Calculated properties

| Crystal | Symmetry | System | experiment | Method | Remark | Result |
|---|---|---|---|---|---|---|
| gallium monosulfide | - | atomically thin sheet | - | PBE | - | lattice constant a 3.646 Å; height between the outermost atoms 4.668 Å |
| Cr1 F6 K2 Mg1 | I4/mmm | - | - | HSE06 | doubtful: it includes the strain energy of another functional's geometry | energy of mixing from KCrF3 and KMgF3 in the C2/m structure 5.317 meV/atom |
| PdCoO<sub>2</sub> delafossite (10-10) | - | d<sub>slab</sub> = 4.1 Å | - | r2SCAN | - | density of states within about 0.2 eV of the Fermi level 0.838 states/eV per atom |
| Ge2 Hf1 Pt1 (100) | Pmn2<sub>1</sub> | d<sub>slab</sub> = 5.7 Å | - | BLYP | doubtful: it includes the strain energy of another functional's geometry | surface energy 0.7 J/m2 |
| vacancy-ordered double perovskite rubidium hexachloropalladate(IV) | - | - | a = 9.87 Å (cubic) | PBEsol | - | lattice constant a 9.837 Å; density 3.419 g/cm³; mean distance to the nearest neighbour 2.572 Å; mean distance from Rb to its 12 nearest neighbours 3.481 Å |
| Mo1 Se1 Te1 | P6<sub>3</sub>mc | neutral molybdenum-on-tellurium antisite, 24-atom supercell | - | rev-vdW-DF2 | - | net spin moment of the cell 1.998 μB; largest spin moment on one atom 1.137 μB |
| normal spinel dizinc stannate | - | - | - | r2SCAN+D3(BJ)-ATM | - | formation energy -1.6 eV/atom |
| Co3Pt | Pm-3m | - | a = 3.664 Å | PBEsol | - | lattice constant a 3.603 Å; density 13.20 g/cm³; mean distance to the nearest neighbour 2.548 Å; shortest distance between two atoms 2.548 Å |
| GeSiO4 | C2221 | (110) surface, 5.0 Å film | - | revTPSS | - | theoretical band gap 4.6 eV |
| ordered Cd<sub>0.5</sub>Hg<sub>0.5</sub>S | R3m | - | - | HSE06 | - | theoretical smallest direct gap 1.053 eV |
| Hf2ZrTi2S10 | C2 | - | - | MACE-MPA-0+D3(BJ) (machine-learned potential) | - | formation energy -1.6 eV/atom |
| Ge5 Si7 | P1 | aluminum-for-germanium substitution (site 5 of 5), substituted fraction x = 1/10 | - | PBE | doubtful: it includes the strain energy of another functional's geometry | substitution energy 0.7 eV |